Computed values

Task: estimate the HSE06 result for HfNbTaTiC$_4$ (P$\bar{1}$, no. 2).
Answer: density of states within about 0.4 eV of the Fermi level 0.229 states/eV per atom

Q: What does rVV10 give for Cr2CdC (Cm) (spins up-up-down)?
A: The density of states within about 0.4 eV of the Fermi level is 0.893 states/eV per atom and the spin polarisation near the Fermi level is 0.64 %.

Task: estimate the r2SCAN+D4 result for In$_3$Ga$_3$NP$_4$As (P1, no. 1) (biaxial ε$_∥$ = -0.75%, (010) plane).
Answer: energy relative to the unstrained cell 1.197 meV/atom and mean in-plane stress, positive in tension -1.216 GPa

Q: What does PET-OMat-S (machine-learned potential) give for Fe$_4$IrRhSi$_2$ (P$\bar{4}$m2, no. 115)?
A: The shear modulus (Hill average) is 72.58 GPa, the Young's modulus (Hill average) is 195.0 GPa, the elastic constant C11 is 317.1 GPa, the elastic constant C12 is 132.7 GPa, the elastic constant C13 is 173.2 GPa and the elastic constant C33 is 276.5 GPa.

Q: What does MGGAC give for MgRh$_4$Al$_3$ (P4/mmm, no. 123)?
A: The density of states within about 0.4 eV of the Fermi level is 0.183 states/eV per atom.

Task: estimate the r2SCAN result for PtCu$_6$In (P$\bar{6}$m2, no. 187) (pressurized to 5 GPa).
Answer: volume 12.7 Å³ per atom

Task: estimate the r2SCAN result for Hg2Cd4S3Se3 (P3m1).
Answer: volume 27.4 Å³ per atom

Q: What does HSE03 give for Sn$_3$S$_3$Se$_2$Te (P3m1, no. 156)?
A: The calculated band gap is 0.00 eV.

In experiments on HgO (Pnma), the bulk modulus is 44 GPa.
Task: estimate the rev-vdW-DF2 result for HgO (I4/mmm, no. 139).
Answer: bulk modulus 124 GPa

When unstrained PdS (tetragonal PdS, P42/m) is measured, the highest zone-centre phonon is 400.1 cm⁻¹ (ceramic, 10 K, Raman scattering).
Q: What does MACE-MPA-0 (machine-learned potential) give for PdS (P6$_3$/mmc, no. 194) (biaxial ε$_∥$ = -1%, (0001) plane) (remark: without LO-TO splitting)?
A: The top optical phonon is 200 cm⁻¹.

Q: What does MS-B86bl give for HfCuSn (Pnma, no. 62)?
A: The density of states within about 0.4 eV of the Fermi level is 0.394 states/eV per atom.

Q: What does r2SCAN give for MgHg$_2$Zn$_3$Se$_6$ (Pmm2, no. 25)?
A: The mean electron mass is 0.09 electron masses.

Task: estimate the r2SCAN result for HfO$_2$ (Pbcn, no. 60) (+1.5% strain along the [001] axis, no transverse cell relaxation) (remark: doubtful: two programs disagree under PBEsol).
Answer: energy relative to the unstrained cell 2.580 meV/atom

Q: What does HSE06 give for KAu$_2$P (I$\bar{4}$2d, no. 122) (+1.5% (001) biaxial strain, out-of-plane dimension fixed) (remark: doubtful)?
A: The calculated band gap is 1.64 eV.

Q: What does MACE-MPA-0 (machine-learned potential) give for Ta$_4$Pd$_3$Pt (Fmm2, no. 42) (remark: without LO-TO splitting)?
A: The top optical phonon is 171 cm⁻¹.

Task: estimate the SevenNet-0 (machine-learned potential) result for MgZn$_7$S$_5$Se$_3$ (P3m1, no. 156).
Answer: bulk modulus 63 GPa

Task: estimate the PET-MAD-S 1.6 (machine-learned potential) result for LaY$_5$As$_6$ (C2/m, no. 12).
Answer: energy of formation -1.82 eV per atom

Task: estimate the r2SCAN result for MnGaO3 (P63/mmc).
Answer: net moment 0.80 μB per atom

Task: estimate the PBEsol result for Hf$_3$Ti$_3$CoSeS (P$\bar{6}$, no. 174) (biaxial ε$_∥$ = -0.8%, (0001) plane).
Answer: volume 15.8 Å³ per atom

Task: estimate the PET-OMat-S (machine-learned potential) result for Sc$_4$RuAg$_3$ (P4/mmm, no. 123).
Answer: lowest optical phonon at the zone centre (negative if imaginary) 57.78 cm⁻¹

Task: estimate the PET-OMat-S (machine-learned potential) result for L10 MnGa (P4/mmm) (+1% uniaxial strain along [110]) (remark: not the ground state; doubtful: it relaxed to a cell whose proportions differ from the given one's by over 8%).
Answer: energy relative to the unstrained cell 0.457 meV/atom and uniaxial stress, positive in tension 1.134 GPa

Q: What does PET-MAD-S 1.6 (machine-learned potential) give for MgZnSe$_2$ (Pmn2$_1$, no. 31)?
A: The energy relative to the Pmc21 order is -0.271 meV/atom.

Task: estimate the optB88-vdW result for C$_2$HgN$_2$Se$_2$ (P2$_1$/c, no. 14).
Answer: volume 21.5 Å³ per atom

Task: estimate the SevenNet-l3i5 (machine-learned potential) result for Zr$_4$Ti$_2$BSb$_2$ (Amm2, no. 38) (biaxial ε$_∥$ = +1%, (100) plane).
Answer: energy relative to the unstrained cell 1.313 meV/atom and mean in-plane stress, positive in tension 1.108 GPa

Task: estimate the HISS result for Ni$_2$AgCu$_5$ (Pmm2, no. 25) ([100] axis strained uniaxially by -1%).
Answer: density of states within about 0.2 eV of the Fermi level 0.273 states/eV per atom, energy relative to the unstrained cell 0.574 meV/atom and uniaxial stress, positive in tension -1.357 GPa

Q: What does BEEF-vdW give for EuAg2Ga2 (I4/mmm)?
A: The energy of formation is -0.31 eV per atom.

Q: What does r2SCAN+rVV10 give for Ba$_3$Mn$_2$O$_3$S$_4$ (P6$_3$, no. 173)?
A: The density of states within about 0.4 eV of the Fermi level is 0.181 states/eV per atom, the spin polarisation near the Fermi level is 99.19 % and the largest spin moment on one atom is 3.822 μB.

Q: What does r2SCAN give for RbErS$_2$ (R$\bar{3}$m, no. 166) (pressurized to 6 GPa)?
A: The net moment is 0.75 μB per atom.

Task: estimate the HSE06 result for Nb4Mo3Ir2 (P-3m1).
Answer: calculated band gap 0.00 eV

Q: What does PBEsol+SOC give for ZrMnPd$_6$ (P4/mmm, no. 123) (fixed TaMnPd$_6$ cell)?
A: The net moment is 0.52 μB per atom.

Task: estimate the r2SCAN0 result for Sb$_3$As$_5$O$_{14}$ (P$\bar{1}$, no. 2).
Answer: calculated band gap 4.41 eV

Task: estimate the TASK result for NbTiMoCo (P4mm, no. 99) (fixed HfTiMoCo cell).
Answer: density of states within about 0.2 eV of the Fermi level 0.735 states/eV per atom and mean Fermi velocity 2.624 10⁵ m/s